{"compound": "Rh8RuOs", "space_group": "P2/m, monoclinic", "system": "(100) biaxial strain, ε = -2%", "method": "HSE", "computed bandgap [eV]": 0.00}
{"compound": "GeCl4", "space_group": "C2/c", "expt.": "GeCl4 (P21/c): volume = 29.76 Å³/atom (193 K, diffraction)", "method": "PET-MAD-S 1.6+D3(BJ) (machine-learned potential)", "average volume per atom [Å³ per atom]": 29.3}
{"compound": "C10H24N2O4", "space_group": "C2/m, monoclinic", "method": "HSE06+D3(BJ)", "remark": "doubtful", "hole effective mass m_h* harmonically averaged over directions [mₑ]": 4.851}
{"compound": "AuAl", "space_group": "P21/m", "system": "+1.5% uniaxial strain along [001]", "expt.": "unstrained AuAl (monoclinic B31, P21/m): band gap = 0 eV (metallic, no gap)", "method": "LDA", "computed bandgap [eV]": 0.00}
{"compound": "β-AlAgO2", "method": "r²SCAN", "E_f [eV per atom]": -2.15}
{"compound": "Al2InAs3", "space_group": "Imm2, orthorhombic", "system": "+2% uniaxial deformation along [001]", "method": "r²SCAN", "electron band mass [mₑ]": 0.10}
{"compound": "RbCNS", "space_group": "Pbcm", "system": "on the lattice of KCNS", "method": "GGA-PBEsol", "avg. NN distance r_NN [angstrom]": 1.739, "mean distance between the rubidium site and the 4 closest atoms [angstrom]": 2.966}
{"compound": "WCr3", "space_group": "Immm, orthorhombic", "method": "r²SCAN", "ρ_calc [g/cc]": 11.24, "avg. NN distance r_NN [angstrom]": 2.508, "lattice parameter a [angstrom]": 2.934, "lattice parameter b [angstrom]": 4.157, "unit-cell edge length c [angstrom]": 8.230, "mean distance between the chromium site and the 8 closest atoms [angstrom]": 2.531}
{"compound": "Sc2V3Rh", "space_group": "R-3m", "method": "WC", "computed bandgap [eV]": 0.00}
{"compound": "C6H9N5Pd", "space_group": "P-1, triclinic", "system": "P = 8 GPa", "expt.": "C6H9N5Pd (P-1): a = 6.906, b = 7.371, c = 8.784 Å (150 K, X-ray diffraction, on the paper's own axes)", "method": "r2SCAN+D3(BJ)", "lattice parameter a [angstrom]": 5.881, "lattice parameter b [angstrom]": 6.824, "unit-cell edge length c [angstrom]": 8.360, "ρ_calc [g/cc]": 2.658, "avg. NN distance r_NN [angstrom]": 1.139, "shortest center-to-vertex distance in the H coordination polyhedron [angstrom]": 1.017}
{"compound": "NiVSrAs2", "space_group": "I-4m2, tetragonal", "method": "LDA", "DOS within ~0.2 eV of E_F [states/eV per atom]": 0.541, "spin polarization near the Fermi level [%]": 55.74, "highest spin moment of any atom [Bohr magnetons]": 0.884}
{"compound": "UAsS", "space_group": "I4/mmm, tetragonal", "method": "HSE", "remark": "doubtful", "E_f [eV per atom]": -1.62}
{"compound": "HgMg5STe5", "space_group": "Pmm2, orthorhombic", "system": "lattice fixed to that of Cd5HgSTe5", "method": "TPSSh", "computed minimum direct energy gap [eV]": 1.917}
{"compound": "PtHfS4", "space_group": "I41md, tetragonal", "method": "rSCAN", "remark": "doubtful: it includes the strain energy of another functional's geometry", "E_f [eV per atom]": -0.83}
{"compound": "NiCoPd2Sb8", "space_group": "P-1, triclinic", "system": "(001) biaxial strain, ε = +1.5%", "method": "GGA-PBEsol", "DOS within ~0.4 eV of E_F [states/eV per atom]": 0.478, "elastic strain energy [meV/atom]": 5.586, "mean in-plane normal stress in the tension-positive convention [GPa]": 2.414}
{"compound": "LuLiS2", "space_group": "R-3m, rhombohedral", "system": "-4.5% (0001) biaxial strain, out-of-plane dimension fixed", "method": "DD-r2SCANH", "computed bandgap [eV]": 2.94}
{"compound": "TlSe-type InGaTe2", "space_group": "I4/mcm", "method": "r²SCAN", "E_f [eV per atom]": -0.36}
{"compound": "SnCdK2Cl6", "space_group": "R3, rhombohedral", "method": "HSE", "computed bandgap [eV]": 3.19}
{"compound": "InAu3", "space_group": "I4/mmm, tetragonal", "expt.": "InAu3 (Pmmn): volume = 17.98 Å³/atom (diffraction)", "method": "r²SCAN", "average volume per atom [Å³ per atom]": 18.4}
{"compound": "Ba3ScBi2O9", "space_group": "P-3m1", "method": "r²SCAN", "average volume per atom [Å³ per atom]": 15.5}
{"compound": "C5H12O4", "space_group": "I-4", "system": "at 6 GPa", "method": "HSE06+BSE", "binding energy of the lowest zero-momentum exciton [eV]": 1.139, "E_opt (first bright exciton) [eV]": 6.083, "n_BSE(589 nm)": 1.703}
{"compound": "SnPdSe4", "space_group": "C2/m, monoclinic", "system": "initial space group P-1", "method": "rev-vdW-DF2", "arithmetic mean of the Voigt and Reuss shear moduli [GPa]": 19.35, "polycrystalline Young's modulus (Hill) [GPa]": 50.40, "total energy with respect to the C2/m structure [meV/atom]": 0.00, "Poisson's ratio (Voigt–Reuss–Hill average)": 0.302}
{"compound": "Pt10GaPb", "space_group": "Pmmm", "method": "r2SCAN+rVV10", "average volume per atom [Å³ per atom]": 15.6}
{"compound": "Ag2KPCl6", "space_group": "R3, rhombohedral", "method": "r2SCAN50", "computed minimum direct energy gap [eV]": 6.832}